Simulation summary

* InPd4SbSn2 (space group Pmm2): r²SCAN elastic Debye temperature 209.1 K
* C3Si2Ti (space group P3m1): r2SCAN+rVV10 energy of formation 0.4 eV per atom
* Ba2ZrSTe2Se (space group Immm): HSE06 (remark: doubtful: it includes the strain energy of another functional's geometry) energy of formation -1.9 eV per atom
* L21 Co2GeMn: PBEsol+SOC density of states within about 0.2 eV of the Fermi level 0.316 states/eV per atom, largest spin moment on one atom 3.013 μB, largest orbital moment on one atom, in size 0.028 μB [measured: ordered moment 3.25 μB (for Mn, XMCD)]